Computed values

[HISS] Mg3Zr2 in R-3m, +3% biaxial strain in the (0001) plane: density of electronic states g(E) within roughly 0.2 eV on either side of the Fermi level = 0.361 states/eV per atom, E_strained − E_unstrained = 19.91 meV per atom, mean in-plane stress (negative in compression) = 4.247 GPa
[HSE06] SrPbSe2 in R-3m, rhombohedral: calculated bandgap energy = 2.1 eV
[PBEsol] Zr4InB2Se in P-6m2, hexagonal, cell parameters taken from Zr4InC2Se: e-ph resistivity at room temperature (I ∥ ab) = 32.74 μΩ-cm, e-ph resistivity at room temperature (I ∥ c) = 148.8 μΩ-cm, λ_ep = 0.549, electron MFP at room temperature = 4.075 nm
[r2SCAN] ScZr2Zn6 in P6/mmm, hexagonal: cell volume per atom = 17 A^3/atom
[MACE-MPA-0 (machine-learned potential)] TiRh3In2 in P4/mmm: elastic tensor component C44 = 63.09 GPa, Voigt-Reuss-Hill Poisson ratio ν_VRH = 0.374, polycrystalline longitudinal sound velocity = 4.294 km/s, polycrystalline transverse sound velocity = 1.928 km/s, elastic-constant Debye temperature T_D = 255.0 K
[r2SCAN] ZrPSe in Immm: cell length a = 3.602 Å, b = 5.039 Å, unit cell dimension c = 12.82 Å, density = 5.743 g/cm3, ⟨d_NN⟩ = 2.595 Å
[PET-MAD-S 1.6 (machine-learned potential)] Mg2Cd2ZnS5 in Imm2, orthorhombic: frequency of the lowest Γ-point optical mode (negative values denote imaginary frequencies) = 46.01 cm^-1, orientation-averaged phonon thermal conductivity at room temperature = 9.492 W/mK, κ_l,avg (300 K, no isotope scattering) = 9.793 W/mK
[r2SCAN] Co2AlSi2 in P-3m1, trigonal, (10-10)-plane biaxial strain: -0.75%: cell volume per atom = 12 A^3/atom
[LDA] AgF in P63/mmc, +1.2% biaxial strain in the (0001) plane (remark: doubtful: it relaxed to a cell whose proportions differ from the given one's by over 8%): calculated bandgap energy = 0.0 eV [expt.: unstrained AgF (Fm-3m): band gap = 2.8 eV (4.8 K)]
[HSE06] NiZnTe in F-43m, cubic: frequency of the lowest Γ-point optical mode (negative values denote imaginary frequencies) = 132.1 cm^-1
[SevenNet-0 (machine-learned potential)] β-Co2As2O7 in C2/m, monoclinic, pressure: 15 GPa: frequency of the lowest Γ-point optical mode (negative values denote imaginary frequencies) = -126.7 cm^-1
[HSE12] Ta5Rh in P4/mmm, +1% biaxial strain in the (001) plane: density of electronic states g(E) within roughly 0.2 eV on either side of the Fermi level = 0.596 states/eV per atom, E_strained − E_unstrained = 3.346 meV per atom, mean in-plane stress (negative in compression) = 3.149 GPa
[M05-2X] GaBPSb in I2_12_12_1, orthorhombic: calculated E_g (direct) = 2.754 eV
[WC] LaRuSi3 in I4mm, tetragonal: cell volume per atom = 18 A^3/atom
[PBEsol] BaCaMg in Imma, orthorhombic: polycrystalline longitudinal sound velocity = 3.182 km/s, polycrystalline transverse sound velocity = 1.735 km/s, elastic-constant Debye temperature T_D = 168.2 K
[rVV10] Th3Te3H3IBr2 in Cm: shear modulus (VRH average) = 18.05 GPa, VRH-averaged elastic modulus E = 45.50 GPa, Voigt-Reuss-Hill Poisson ratio ν_VRH = 0.261